Computed values

At the GGA-PBE level, the copper indium aluminum oxide Cu3In2AlO6 (C2/m) shows a CBM effective mass of 0.54 m₀.
At the SevenNet-l3i5 (machine-learned potential) level, Ba2ScSbO6 (P4/mmm) shows a formation energy from the elements of -2.59 eV/atom.
At the PET-OMat-S (machine-learned potential) level, Co5Ni2Cu intermetallic (P3m1) shows a formation energy from the elements of 0.02 eV/atom.
At the HSE06@PBE level, Ge5SiN8 (Pm) ([010]–[001] shear strain: +2.4%) shows a calculated band gap E_g of 3.72 eV.
At the CHGNet 0.3.0 (machine-learned potential) level, the copper manganese oxide CuMnO2 (P-1) (under 1.5 GPa) shows a mean atomic volume of 11.9 Å³ per atom. Experiment gives CuMnO2 (C2/m) at ambient pressure a volume of 11.38 Å³/atom (diffraction).
According to PET-OMat-S (machine-learned potential), hexagonal WC (biaxially strained by -0.5% in the (0001) plane) has a mean atomic volume of 10.5 Å³ per atom. In the lab, unstrained WC (P-6m2) shows a volume of 10.38 Å³/atom (diffraction).
According to GGA-PBEsol, the potassium lanthanum ruthenium oxide KLaRu2O6 (P4/mmm) ([110]–[001] shear strain: +1.2%) has an average nearest-neighbor distance ⟨d_NN⟩ of 2.089 Å, a distance from oxygen to the closest atom in its first coordination shell of 1.861 Å and a maximum first-shell bond length around oxygen of 1.995 Å.
At the HSE level, a sheet of WS2 shows a calculated band gap E_g of 2.30 eV.
According to PET-OMat-S (machine-learned potential), RuSi2 (Fm-3m) has a softest optical mode frequency at q = 0 (negative if unstable) of 270.7 cm⁻¹.
At the PET-MAD-S 1.6 (machine-learned potential) level, the molybdenum titanium nitride MoTiN2 (P-6m2) shows a compression modulus of 239 GPa.
According to GGA-PBEsol, Zn5S2Se2Te (I-4m2) has an a-axis length of 3.984 Å, a length of lattice vector c of 27.86 Å, a mass density of 5.082 g/cm3, an average nearest-neighbor distance ⟨d_NN⟩ of 2.411 Å, a distance from selenium to the closest atom in its first coordination shell of 2.441 Å and a maximum first-shell bond length around selenium of 2.442 Å.
At the PET-OMat-S (machine-learned potential) level, BaPCl (I4mm) shows a softest optical mode frequency at q = 0 (negative if unstable) of -57.53 cm⁻¹.
According to GGA-PBE, Dy2O2Te (I4/mmm) (biaxially strained by +0.75% in the (001) plane) has an a-axis length of 3.981 Å, a length of lattice vector c of 12.62 Å, a mass density of 8.043 g/cm3, an average nearest-neighbor distance ⟨d_NN⟩ of 2.510 Å, a distance from oxygen to the closest atom in its first coordination shell of 2.262 Å and a maximum first-shell bond length around oxygen of 2.262 Å. In the lab, unstrained Dy2O2Te (I4/mmm) shows a = 3.921, c = 12.39 Å (powder X-ray diffraction).
At the LDA level, the niobium tungsten selenide NbW3Se8 (P-6m2) (remark: doubtful: it includes the strain energy of another functional's geometry) shows a formation energy from the elements of -0.66 eV/atom.
At the revPBE level, a 2D sheet of zinc indium sulfide ZnIn2S4 (biaxial in-plane strain ε = -2.4%) (remark: doubtful) shows a work function of 3.95 eV.
According to HSE06@PBE, the indium gallium aluminum phosphide In2GaAl2P5 (Cm) (biaxially strained by +2.25% in the (100) plane) has a calculated band gap E_g of 2.10 eV.